First-principles data

## K2TaNbS6 (space group P4/mmm)
DFT (PBE) results
density: 3.921 g/cm³
mean distance to the nearest neighbour: 2.632 Å
lattice constant a: 4.866 Å
lattice constant c: 9.735 Å
shortest distance from Nb to another atom: 2.433 Å

## Pb2NI (space group R-3m)
DFT (PBEsol) results
density: 9.256 g/cm³
mean distance to the nearest neighbour: 2.787 Å
lattice constant a: 3.854 Å
lattice constant c: 23.24 Å
mean distance from the Pb site to its 3 nearest neighbours: 2.588 Å

## HfSnO4 (space group P-4m2)
DFT (PBE) results
density: 8.543 g/cm³
mean distance to the nearest neighbour: 2.053 Å
lattice constant a: 3.601 Å
lattice constant c: 5.415 Å
mean distance from the Sn site to its 4 nearest neighbours: 2.062 Å

## tetragonal tungstic oxide (space group P-42_1m, No. 113)
DFT (PBE) results
density: 6.723 g/cm³
mean distance to the nearest neighbour: 1.797 Å
lattice constant a: 7.624 Å
lattice constant c: 3.941 Å
shortest distance from W to another atom: 1.771 Å
experimental value: WO3 (P21/c): density = 7.16 g/cm³

## rhombohedral CrTiC2 (space group R-3m, No. 166)
DFT (PBE) results
remark: doubtful
density: 5.593 g/cm³
mean distance to the nearest neighbour: 2.078 Å
lattice constant a: 2.958 Å
lattice constant c: 14.56 Å
mean distance from the Ti site to its 6 nearest neighbours: 2.132 Å

## tetragonal NiAgPt2 (space group P4/mmm, No. 123)
DFT (PBE) results
density: 15.41 g/cm³
mean distance to the nearest neighbour: 2.758 Å
lattice constant a: 3.900 Å
lattice constant c: 3.944 Å
mean distance from the Pt site to its 12 nearest neighbours: 2.768 Å

## Li2RhInO4 (space group P-3m1)
DFT (PBEsol) results
density: 4.916 g/cm³
mean distance to the nearest neighbour: 1.855 Å
lattice constant a: 3.218 Å
lattice constant c: 11.13 Å
mean distance from the In site to its 6 nearest neighbours: 2.180 Å

## tetragonal yttrium orthotantalate (space group P-4m2, No. 115)
DFT (PBE) results
density: 7.914 g/cm³
mean distance to the nearest neighbour: 2.103 Å
lattice constant a: 3.589 Å
lattice constant c: 5.438 Å
mean distance from the Y site to its 4 nearest neighbours: 2.181 Å
experimental value: YTaO4 (phase not stated): density = 7.5 g/cm³ (Nb-activated phosphor)

## Ca5Si3 (space group I4/mcm)
DFT (PBEsol) results
density: 2.265 g/cm³
mean distance to the nearest neighbour: 2.899 Å
lattice constant a: 7.562 Å
lattice constant c: 14.59 Å
mean distance from the Ca site to its first shell of neighbours: 3.285 Å
experimental value: density = 2.22 g/cm³ (Cr5B3 type, single crystal, X-ray density), a = 7.64 Å (Cr5B3 type, single crystal)

## tetragonal Cs2SnGeCl6 (space group P4/mmm, No. 123)
DFT (PBEsol) results
density: 3.590 g/cm³
mean distance to the nearest neighbour: 2.863 Å
lattice constant a: 5.372 Å
lattice constant c: 10.74 Å
mean distance from the Cs site to its 12 nearest neighbours: 3.798 Å

## orthorhombic W3TiS6Se2 (space group Imm2, No. 44)
PBE+D3(BJ) results
density: 7.240 g/cm³
mean distance to the nearest neighbour: 2.425 Å
lattice constant a: 3.211 Å
lattice constant b: 24.26 Å
lattice constant c: 5.592 Å
mean distance from the Ti site to its 6 nearest neighbours: 2.420 Å

## TiWS3Se (space group P3m1)
PBE+D3(BJ) results
density: 6.105 g/cm³
mean distance to the nearest neighbour: 2.431 Å
lattice constant a: 3.246 Å
lattice constant c: 12.13 Å
mean distance from the W site to its 6 nearest neighbours: 2.427 Å

## tetragonal Sn4C3Ge (space group P-4m2, No. 115)
DFT (r2SCAN) results
density: 6.446 g/cm³
mean distance to the nearest neighbour: 2.270 Å
lattice constant a: 3.752 Å
lattice constant c: 10.68 Å
mean distance from the Sn site to its first shell of neighbours: 2.233 Å

## orthorhombic LiGe3P3 (space group Pmc2_1, No. 26)
DFT-LDA results
density: 3.917 g/cm³
mean distance to the nearest neighbour: 2.376 Å
lattice constant a: 3.579 Å
lattice constant b: 7.656 Å
lattice constant c: 9.832 Å
mean distance from the Li site to its 6 nearest neighbours: 2.724 Å

## monoclinic VSnTe4 (space group P2/m, No. 10)
PBE+D3(BJ) results
density: 6.845 g/cm³
mean distance to the nearest neighbour: 2.730 Å
lattice constant a: 6.013 Å
lattice constant b: 3.735 Å
lattice constant c: 7.372 Å
β of the conventional cell: 94.85 °

## monoclinic Sn2SiC3 (space group Cm, No. 8)
DFT (PBEsol) results
density: 5.004 g/cm³
mean distance to the nearest neighbour: 1.882 Å
lattice constant a: 15.35 Å
lattice constant b: 2.853 Å
lattice constant c: 4.800 Å
β of the conventional cell: 107.8 °

## monoclinic Sr2LaTaP4 (space group C2/m, No. 12)
DFT (PBE) results
density: 5.242 g/cm³
mean distance to the nearest neighbour: 2.746 Å
lattice constant a: 14.06 Å
lattice constant b: 4.005 Å
lattice constant c: 7.082 Å
β of the conventional cell: 100.5 °

## B2 CoFe
DFT (PBEsol) results
density: 8.689 g/cm³
mean distance to the nearest neighbour: 2.424 Å
lattice constant a: 2.799 Å
shortest distance from Co to another atom: 2.424 Å
experimental value: density = 8.2 g/cm³ (wairauite), a = 2.857 Å (CsCl type)

## bcc nickel
DFT (PBE) results
density: 8.867 g/cm³
mean distance to the nearest neighbour: 2.426 Å
lattice constant a: 2.801 Å
mean distance from the Ni site to its 8 nearest neighbours: 2.426 Å
experimental value: Ni (Fm-3m): density = 8.9 g/cm³ (fibre); Ni (Im-3m): a = 2.82 Å (film, 3.5 nm, grazing-angle XRD)

## tetragonal HfZrSe4 (space group I-4m2, No. 119)
DFT (PBEsol) results
density: 6.406 g/cm³
mean distance to the nearest neighbour: 2.631 Å
lattice constant a: 5.271 Å
lattice constant c: 10.93 Å
mean distance from the Se site to its 3 nearest neighbours: 2.639 Å

## monoclinic CdSbS3 (space group C2/m, No. 12)
PBE+D3(BJ) results
density: 4.663 g/cm³
mean distance to the nearest neighbour: 2.428 Å
lattice constant a: 6.524 Å
lattice constant b: 11.30 Å
lattice constant c: 6.745 Å
β of the conventional cell: 108.8 °

## tetragonal Mg5S2SeTe2 (space group I-4m2, No. 119)
DFT (PBE) results
density: 3.089 g/cm³
mean distance to the nearest neighbour: 2.599 Å
lattice constant a: 4.323 Å
lattice constant c: 29.91 Å
mean distance from the Mg site to its 4 nearest neighbours: 2.634 Å

## trigonal GeSi3C4 (space group P3m1, No. 156)
DFT (PBE) results
density: 3.899 g/cm³
mean distance to the nearest neighbour: 1.904 Å
lattice constant a: 3.134 Å
lattice constant c: 10.26 Å
mean distance from the Ge site to its 4 nearest neighbours: 1.960 Å

## rhombohedral NbSTe (space group R3m, No. 160)
PBE+D3(BJ) results
density: 6.355 g/cm³
mean distance to the nearest neighbour: 2.575 Å
lattice constant a: 3.463 Å
lattice constant c: 19.07 Å
mean distance from the Nb site to its 6 nearest neighbours: 2.631 Å